Calculations on CuNb2O6 (C2/m) with GGA-PBEsol (remark: not the ground state) yield a volume of 11.9 Å³/atom. When CuNb2O6 (Pbcn) is measured, the volume is 11.26 Å³/atom (diffraction).
With GGA-PBEsol, we obtain for a free-standing 2D crystal of ZrS2 (on the lattice of SnS2) an electron affinity of 5.33 eV.
With DFT-LDA, we obtain for η-AuSn4 (Ccce, No. 68) (+1% uniaxial strain along [010]) a theoretical band gap of 0.00 eV.
Calculations on Li2CuCl3 (I4/mmm, No. 139) with MACE-MPA-0 (machine-learned potential) yield a volume of 17.1 Å³/atom.
With HSE, we obtain for vacancy-ordered double perovskite Cs2TeBr6 (Fm-3m) (+1.5% uniaxial strain along [001]) an electron effective mass of 0.49 m_e.
Calculations on BaSrHg2P2 (P-3m1) with GGA-PBEsol yield a density of states within about 0.2 eV of the Fermi level of 0.537 states/eV per atom.
Calculations on TcPt3O6 (Cmmm, No. 65) with HSE (remark: without LO-TO splitting) yield a highest zone-center phonon of 737 cm-1.
Calculations on IrRu6 (R-3m, No. 166) with r²SCAN yield a volume of 13.6 Å³/atom.
Calculations on TaCu2 (Fd-3m, No. 227) with BLYP (remark: doubtful: it includes the strain energy of another functional's geometry) yield a formation energy of 0.21 eV/atom.
Calculations on Y8Te3Se (Amm2) with r²SCAN yield a formation energy of -1.00 eV/atom.
Calculations on Y6Ga2O (Fm-3m) with TM yield a density of states within about 0.2 eV of the Fermi level of 0.875 states/eV per atom.
Calculations on TaAg5 (P-62m, No. 189) with BEEF-vdW yield a density of states within about 0.2 eV of the Fermi level of 0.488 states/eV per atom.
Calculations on Na2PbGe2Te4 (C2/m, No. 12) with GGA-PBEsol yield a formation energy of -0.39 eV/atom.
Calculations on Sb2Se2Te (R-3m, No. 166) (+2% uniaxial strain along [0001]) with HSE06+D3 yield a volume of 29.1 Å³/atom. Measurements on unstrained Sb2Se2Te (R3m) find a volume of 28.79 Å³/atom (diffraction).
Calculations on Se (P2_1, No. 4) with TASK yield a theoretical smallest direct gap of 0.924 eV. In the lab, Se (P3221) shows a smallest direct gap of 1.95 eV (at an unstated temperature).
Calculations on Y4Hf3Zr3O18 (Cm, No. 8) with MS2 yield a volume of 14.0 Å³/atom.
Calculations on Ir6CoSi7 (P4/mmm, No. 123) with r²SCAN yield a density of states within about 0.4 eV of the Fermi level of 0.457 states/eV per atom.
With OFR2, we obtain for SrMgPd4Sn2 (R-3m) (remark: doubtful: it includes the strain energy of another functional's geometry) a formation energy of -0.65 eV/atom.
With r²SCAN, we obtain for V7Ga2O6 (C2/m) (on the lattice of Ti7Ga2O6) a magnetic moment of 0.90 μB/atom.
With PET-OMAD-S+D3(BJ) (machine-learned potential), we obtain for Sc2BiSbO6 (R3, No. 146) a volume of 13.1 Å³/atom.
Calculations on C4H8N2OS (P2_1/c, No. 14) with sX-LDA yield a theoretical band gap of 3.80 eV.
With rev-vdW-DF2, we obtain for Rh3Te4 (R-3m, No. 166) a formation energy of -0.23 eV/atom.
With r2SCAN+rVV10, we obtain for Ga3B5N6Sb2 (Pm, No. 6) a density of states within about 0.4 eV of the Fermi level of 0.095 states/eV per atom.
With r²SCAN, we obtain for Pd5Ni4 (Immm, No. 71) (+2% uniaxial strain along [100], other dimensions held) a density of states within about 0.2 eV of the Fermi level of 0.901 states/eV per atom, a spin polarisation near the Fermi level of -69.92 %, a largest spin moment on one atom of 1.031 μB, an energy relative to the unstrained cell of 3.811 meV/atom and a uniaxial stress, positive in tension of 4.824 GPa.